Simulation summary

| compound | space group | system | theory | remark | result | measured |
|---|---|---|---|---|---|---|
| SrSnTe2 | Cm | - | PBEsol | - | hole mass (harmonic mean over directions) 0.132 m_e | - |
| BaIrRhO6 | P312 | +1% [0001] uniaxial strain | SevenNet-0 (machine-learned potential) | - | energy relative to the unstrained cell 0.285 meV/atom; uniaxial stress, positive in tension 0.604 GPa | - |
| La3SnO | Pm-3m | +1.6% biaxial strain parallel to (001), zero out-of-plane strain | OFR2 | - | density of states within about 0.2 eV of the Fermi level 0.988 states/eV per atom; energy relative to the unstrained cell 6.971 meV/atom; mean in-plane stress, positive in tension 2.718 GPa | - |
| MgZn4Se2Te3 | R3m | - | HISS | - | mean electron mass 0.16 m_e | - |
| half-Heusler YPtSb | - | -2.25% axial strain along [111] at fixed cross-section | r2SCAN0 | - | theoretical smallest direct gap 1.624 eV | unstrained YPtSb (F-43m): band gap 0.16 eV (high-temperature resistivity) |
| ordered Mg0.25Cd0.25Zn0.5Se0.5S0.5 | C2 | -2.25% equibiaxial strain in (001) | MACE-MPA-0 (machine-learned potential) | - | energy relative to the unstrained cell 5.791 meV/atom; mean in-plane stress, positive in tension -1.721 GPa | - |
| ordered Ba0.5Sr0.25Ca0.25S | P2/m | - | r2SCAN | - | static permittivity 12.5 | - |
| Sc2ZrCo3 | P4/mmm | - | r2SCAN | - | lattice constant a 3.166 Å; lattice constant c 9.509 Å; density 6.236 g/cm³; mean distance to the nearest neighbour 2.722 Å; mean distance from Zr to its 8 nearest neighbours 2.718 Å | - |
| LiK2BiBr6 | R3 | - | HISS | - | mean electron mass 0.70 m_e | - |
| SnGe | Cm | on the lattice of AlGe | HISS | - | theoretical band gap 0.00 eV | - |
| PbAg2Se2 | P-3m1 | - | PBEsol | without LO-TO splitting | top optical phonon 165 cm-1 | - |
| ordered Mg0.5Zn0.5Te | P-4m2 | -1.2% [001] uniaxial strain | DD-r2SCANH | - | theoretical band gap 2.80 eV | - |